{"compound": "V2MoO8", "space_group": "Cm", "system": "free-standing 2D crystal, 2 layers", "method": "B3LYP", "remark": "doubtful", "ionization potential [eV]": 9.7}
{"compound": "L12 Cu3Ag", "system": "neutral Cu antisite on the Ag site (CuAg), 32-atom cell", "method": "r2SCAN", "mean radial shift ⟨Δr⟩ of the defect's first neighbours (negative if inward) [angstrom]": -0.062, "maximum host-atom displacement Δr_max [angstrom]": 0.062}
{"compound": "IrS2", "space_group": "Pnma", "system": "As substituting for S (site 4 of 4), 1 in 32", "method": "SevenNet-0+D3(BJ) (machine-learned potential)", "energy of substitution [eV]": 0.2}
{"compound": "TiTaSi2", "space_group": "Immm", "method": "MACE-MPA-0 (machine-learned potential)", "remark": "without LO-TO splitting", "top zone-centre optical mode [cm^-1]": 378}
{"compound": "PrCoMnSi2", "space_group": "I-4m2", "method": "PET-OMat-S (machine-learned potential)", "remark": "without LO-TO splitting", "top zone-centre optical mode [cm^-1]": 406}
{"compound": "(0 1 0) TaW2Mo surface", "space_group": "Cmm2", "system": "9.0 Å film", "method": "r2SCAN", "mean density of states in a window of roughly ±0.2 eV centred on E_F [states/eV per atom]": 0.604}
{"compound": "La6Ag2SiGeS14", "space_group": "P3", "method": "r2SCAN", "harmonic average of the effective mass of holes over crystal directions [m0]": 1.190, "mixing energy relative to La3AgSiS7 and La3AgGeS7 in the P63 structure [meV per atom]": 0.194}
{"compound": "Zr3TiPt4Si4", "space_group": "Pm", "system": "Ni replacing Pt (NiPt) (site 4 of 4), 1 in 8", "method": "r2SCAN", "lattice parameter a [angstrom]": 6.549, "lattice parameter b [angstrom]": 3.870, "cell length c [angstrom]": 7.473, "average of the 12 shortest interatomic distances from the doping site [angstrom]": 2.767, "change in average atomic volume [%]": -1.170}
{"compound": "K2Sn2O3", "space_group": "I2_13", "system": "neutral O monovacancy (VO), 28-atom cell", "method": "HSE06@PBE", "calculated largest energy gap near the Fermi level [eV]": 1.080, "calculated electronic gap between occupied and empty levels [eV]": 1.080}
{"compound": "LaSc2S4I", "space_group": "P4/mmm", "system": "neutral S monovacancy (VS), 32-atom cell", "method": "r2SCAN", "maximum host-atom displacement Δr_max [angstrom]": 0.350}
{"compound": "ordered AlP0.5As0.5", "space_group": "R3m", "method": "PBEsol", "C13 [GPa]": 42.46, "C33 [GPa]": 152.8, "C44 [GPa]": 37.23, "Poisson's ratio (Hill)": 0.273, "Vickers hardness (empirical model) [GPa]": 6.387, "longitudinal sound speed in the polycrystalline material [km s⁻¹]": 6.661}
{"compound": "MoB4 (molybdenum tetraboride)", "space_group": "Immm", "method": "PBEsol", "lattice parameter a [angstrom]": 2.941, "lattice parameter b [angstrom]": 4.950, "cell length c [angstrom]": 5.757, "mass per unit volume [g/cm^3]": 5.517, "avg. NN distance r_NN [angstrom]": 1.860, "closest atom–atom distance [angstrom]": 1.774, "experiment": "MoB4 (hexagonal): density 6.18 g/cm³ (theoretical density from lattice)"}
{"compound": "HfMoN2", "space_group": "P-6m2", "system": "neutral Mo-on-Hf antisite, 32-atom cell", "method": "PBEsol", "mean density of states in a window of roughly ±0.4 eV centred on E_F [states/eV per atom]": 0.452}
{"compound": "(10-10) TiNbAlC surface", "space_group": "P-3m1", "system": "13.3 Å film", "method": "PBEsol", "mean density of states in a window of roughly ±0.2 eV centred on E_F [states/eV per atom]": 0.563}
{"compound": "W2B (ditungsten boride)", "space_group": "I4/mcm", "system": "neutral W monovacancy (VW), under -2% of biaxial strain in the (001) plane, 24-atom cell, W-rich", "method": "PW91", "remark": "doubtful: it includes the strain energy of another functional's geometry", "formation energy E_f [eV]": 2.3}
{"compound": "(11-20) CoNiSi4 surface", "space_group": "R-3m", "system": "3.8 Å film", "method": "r2SCAN", "E_vac − E_F [eV]": 4.7}
{"compound": "AlIn3P4", "space_group": "P-43m", "method": "HSE06", "calculated energy gap [eV]": 1.9, "experiment": "AlIn3P4 (alloy, P63mc): band gap 2.05 eV (nanostructure, 300 K, cathodoluminescence)"}
{"compound": "HfTiO4", "space_group": "Pc", "method": "PBEsol", "cell volume per atom [Å^3/atom]": 11}
{"compound": "(0 1 0) TaNb2CN2 surface", "space_group": "Immm", "system": "4.4 Å film", "method": "r2SCAN+rVV10", "remark": "doubtful: it includes the strain energy of another functional's geometry", "E_surf [J/m^2]": 1.5}
{"compound": "Sn2GeSiO8", "space_group": "I-4", "method": "PBEsol", "cell volume per atom [Å^3/atom]": 10}
{"compound": "CsRbO2", "space_group": "Imm2", "system": "(100) surface, 10.5 Å film", "method": "HSE06@PBE", "calculated energy gap [eV]": 2.4}
{"compound": "demicheleite-(Cl) (bismuth sulfochloride)", "space_group": "Pnma", "system": "neutral S monovacancy (VS), 24-atom cell", "method": "HSE06@PBE", "calculated largest energy gap near the Fermi level [eV]": 2.140, "calculated electronic gap between occupied and empty levels [eV]": 2.140, "experiment": "undoped BiSCl (Pnma): band gap 1.89 eV (experimental value quoted from Springer Materials)"}
{"compound": "(0 1 0) monoclinic gallium(III) selenide surface", "system": "5.8 Å film", "method": "PBEsol", "ionization potential [eV]": 5.5}
{"compound": "MgAg2Al", "space_group": "Fm-3m", "system": "Pd replacing Ag (PdAg), 1 in 16", "method": "PBEsol", "mean density of states in a window of roughly ±0.4 eV centred on E_F [states/eV per atom]": 0.236}
{"compound": "MgZnGeSiO6", "space_group": "R3", "method": "PBE", "cell volume per atom [Å^3/atom]": 10}
{"compound": "Ba2PtAuAs2", "space_group": "Amm2", "method": "PBEsol", "lattice parameter a [angstrom]": 9.336, "lattice parameter b [angstrom]": 4.396, "cell length c [angstrom]": 7.586, "mass per unit volume [g/cm^3]": 8.710, "avg. NN distance r_NN [angstrom]": 2.813, "average bond length from Au to its 3 closest atoms [angstrom]": 2.533}
{"compound": "MgV2O6 (magnesium metavanadate)", "space_group": "C2/m", "system": "(0 1 0) surface plane, 5.2 Å film", "method": "PBEsol", "E_surf [J/m^2]": 0.4}
{"compound": "CaBeTiPb2", "space_group": "P4/nmm", "system": "(100) surface, 4.5 Å film", "method": "SevenNet-0 (machine-learned potential)", "E_surf [J/m^2]": 0.6}
{"compound": "PbS (lead sulfide)", "system": "free-standing 2D crystal", "method": "PBE", "ionization potential [eV]": 4.5}
{"compound": "TaMnSi4", "space_group": "C2/m", "method": "PBEsol", "net magnetic moment μ [μB/atom]": 0.1}
{"compound": "TiO2 (titanium dioxide)", "space_group": "P3_221", "method": "PBEsol", "remark": "doubtful", "calculated energy gap [eV]": 3.4, "experiment": "TiO2 (I41/amd): band gap 3.4 eV"}
{"compound": "beta-silicon nitride", "space_group": "P6_3/m", "system": "B replacing Si (BSi), 1 in 12", "method": "PBEsol", "lattice parameter a [angstrom]": 7.590, "cell length c [angstrom]": 2.891, "average of the 4 shortest interatomic distances from the doping site [angstrom]": 1.605, "change in average atomic volume [%]": -2.574}